Formula; Space group; Case; experiment; Method; Theoretical band gap E_g [eV]
Sc5PtIn4; P4/mmm, #123; -; -; HSE12s; 0.00
IrCuS3; C2/m, #12; -; -; HSE06 hybrid DFT; 0.00
Ca2CuNiSi4; Imm2, #44; -; -; HISS; 0.00
NiBiO4; I41md; (110) surface, 9.5 Å film; -; HSE06 hybrid DFT; 1.35
AgCuIn2Se4; I-42m, #121; (100) surface plane, 5.9 Å slab; AgCuIn2Se4 (alloy, I-42d): band gap 1.09 eV (film, 300 K, optical transmission); r2SCAN meta-GGA; 0.75
TiIr2Ga; I4/mmm, #139; (100) surface plane, 6.1 Å slab; -; BLYP; 0.00
Zr4Mn; I4/m, #87; (110) surface plane, 11.0 Å slab; -; r2SCAN meta-GGA; 0.00
TiNiGe2; P4/nmm, #129; -; -; HSE06 hybrid DFT; 0.00
Ca2LaAu2; P4/mbm; -; -; HISS; 0.00
Pd3Se4; C2/m, #12; (110) surface plane, 10.9 Å slab; -; HSE06 hybrid DFT; 0.00
Cr3Rh4; I4/mmm; -; -; DFT-LDA; 0.00
ordered BaTeSe1.5S0.5; Amm2, #38; -; -; GGA-PBEsol; 0.00
SbGaS2Te; Cc, #9; (010) surface plane, 9.3 Å slab; -; HSE06 hybrid DFT; 1.30
LiTbSe2; R-3m, #166; (11-20) surface plane, 4.0 Å slab; -; HISS; 3.85
Ca3PClBr2; P4/mmm, #123; -; -; QSGW; 4.01
RbNa2H3; Immm, #71; (010) surface plane, 9.5 Å slab; -; HSE06 hybrid DFT; 3.99
InAu2Sb; P-6m2, #187; (11-20) surface plane, 4.3 Å slab; -; HSE06 hybrid DFT; 0.00
ordered Cs0.5Rb0.5ZnP; P-3m1, #164; (11-20) surface plane, 10.2 Å slab; -; HSE06 hybrid DFT; 1.84
L12 Fe3Ga; -; (311) surface plane, 4.3 Å slab; -; HSE06 hybrid DFT; 0.00
U2Ir2Tl; P4/mbm; -; -; HISS; 0.00
ordered Ag2Cd0.5Hg0.5SnS2Se2; P1, #1; -; -; TPSSh; 0.68
MgGeP2; Fdd2; -; MgGeP2 (sphalerite, F-43m): band gap 2.0 eV; evGW@r²SCAN; 2.16
HfS; I4_1md, #109; -; -; HSE06 hybrid DFT; 0.32
Y2Sb; P4/nmm, #129; (100) surface plane, 6.6 Å slab; -; HSE06 hybrid DFT; 0.00
CuAl8; -; (100) film, about 8 Å thick ({110} on the underlying cubic axes), with Ga for the outermost Al; -; HSE06 hybrid DFT; 0.00
Hf2TaC2N; P3m1, #156; (11-20) surface plane, 6.4 Å slab; -; HSE12s; 0.00
Mo2CrRuN4; P3m1, #156; -; -; r2SCAN meta-GGA; 0.00
Co6Fe3Al2In; Immm, #71; -; -; PBEsol+DMFT; 0.00
Hf3Se; I-4, #82; (110) surface plane, 15.3 Å slab; -; HSE06 hybrid DFT; 0.00
Pd3Au3InSb; Pm, #6; -; -; DFT-LDA; 0.00
BaAg2Zn2; I4/mmm, #139; (100) surface plane, 7.1 Å slab; -; TM; 0.00
TiIr; Cmcm; -; TiIr (phase not stated): band gap 0 eV (a metal, no gap); r2SCAN meta-GGA; 0.00